With vdW-DF-cx, we obtain for a two-dimensional crystal of CuNb2Se6 [C2/m] (1 layer) a density of states within about 0.2 eV of the Fermi level of 0.372 states/eV per atom.
With TPSS, we obtain for Cr2Ga [I4/mmm] a density of states within about 0.4 eV of the Fermi level of 0.770 states/eV per atom.
With DFT-r2SCAN, we obtain for a CsMoTeO6(11-20) slab [P312] (5.4 Å film) a surface energy of 0.31 J/m².
Calculations on a Ge5Si(110) slab [C2/m] (7.6 Å film, hydrogen-capped) with DFT (LDA) (remark: doubtful: it includes the strain energy of another functional's geometry) yield a surface energy relative to the bulk and H2 molecules of 0.306 J/m².
With PET-OMat-S (machine-learned potential), we obtain for HgBiAs [P3m1] (remark: doubtful: it relaxed to a cell whose proportions differ from the given one's by over 8%) an elastic constant C44 of 7.49 GPa, a Poisson's ratio (Hill average) of 0.339, a longitudinal speed of sound in a polycrystal of 2.090 km/s, a transverse speed of sound in a polycrystal of 1.032 km/s and an elastic Debye temperature of 111.5 K.
Calculations on RuCd2C6N6 [P-31m] with GW (G0W0 from r2SCAN) yield a calculated widest gap near the Fermi level of 4.358 eV and a calculated gap between filled and empty levels of 4.358 eV.
With DFT-r2SCAN, we obtain for Al_Si (site 4 of 5) in Ta3Si5C8 [Pm] (1 in 10) a lattice constant a of 5.647 Å, a lattice constant b of 3.199 Å, a lattice constant c of 10.59 Å, a mean distance from the doped site to its 4 nearest neighbours of 2.019 Å and a change in volume per atom of 1.030 %.
With r2SCAN+rVV10, we obtain for Zr_Ti (next to 4 Co, 4 Mo and 6 Ti) in Ti4MoCo3 [P4/mmm] (1 in 16) a substitution energy of 0.62 eV.
With PET-MAD-S 1.6 (machine-learned potential), we obtain for Zn_Ga in CoGaSn [F-43m] (1 in 8) a substitution energy of 0.39 eV.
With DFT-PBEsol, we obtain for Pb_V in alpha-V2O5 [Pmmn] (1 in 8) a net spin moment of the cell of 1 μB and a largest spin moment on one atom of 0.707 μB.
Calculations on the (110) surface of Fe4Pt [I4/m] (13.8 Å film) with HISS (remark: doubtful: it includes the strain energy of another functional's geometry) yield a surface energy of 1.81 J/m².
With DFT-PBEsol, we obtain for neutral Ti_Mg in Mg2TiIn3S8 [R-3m] (28-atom cell) (remark: doubtful: the moment doesn't fit the electron count, so bands are partly filled on this k-mesh) a density of states within about 0.4 eV of the Fermi level of 0.380 states/eV per atom, a spin polarisation near the Fermi level of 52.39 %, a net spin moment of the cell of 3.51 μB and a largest spin moment on one atom of 0.876 μB.
Calculations on Ga_Cu (site 1 of 2) in CuPtF6 [P-1] (1 in 6) with B3LYP yield a net spin moment of the cell of 4 μB and a largest spin moment on one atom of 0.796 μB.
With DFT (LDA), we obtain for BeGePAs [I212121] a calculated widest gap near the Fermi level of 0.647 eV and a calculated gap between filled and empty levels of 0.647 eV.
Calculations on the (010) surface of EuIrSn2 [Cmcm] (5.5 Å film) with DFT-PBEsol yield a work function of 3.19 eV.
Calculations on Cr2In4SeS7 [Cm] with DFT-HSE06 (remark: doubtful: it includes the strain energy of another functional's geometry) yield an energy of mixing from CrIn2Se4 and CrIn2S4 in the Imma structure of 2.172 meV/atom.
Calculations on TaW2Mo4 [Cm] with DFT-r2SCAN yield a shortest distance between two atoms of 2.717 Å.
Calculations on Ag2Al3 [P-3m1] with r2SCAN+SOC yield a density of states within about 0.4 eV of the Fermi level of 0.280 states/eV per atom.
Calculations on S_Se (3-fold site) in a sheet of Bi2Sb2Se3Te3 (1 in 6) with DFT-PBEsol yield a substitution energy of 0.07 eV.
Experimentally, SrCu2O2 (I41/amd) has a band gap of 3.34 eV (polycrystal, spectroscopic ellipsometry). Calculations on SrCu2O2 [Fddd] with RS-DDH yield a calculated widest gap near the Fermi level of 3.302 eV and a calculated gap between filled and empty levels of 3.302 eV.
Calculations on Mg2Sc2Ir4B [I4/mmm] with GAM yield a density of states within about 0.2 eV of the Fermi level of 0.314 states/eV per atom.
Calculations on the (100) surface of K2CdGeO4 [I-4] (5.9 Å film) with DFT-r2SCAN yield a calculated band gap of 2.70 eV.
With DFT-HSE06, we obtain for a neutral Sc-on-Sr antisite in BaSr2Sc2O6 [I4/mmm] (33-atom cell, from the pure elements) (remark: doubtful: it includes the strain energy of another functional's geometry) a defect formation energy of 0.59 eV.
With DFT-r2SCAN, we obtain for Ba2Pd4AuSb3 [P-4m2] a density of states within about 0.4 eV of the Fermi level of 0.482 states/eV per atom.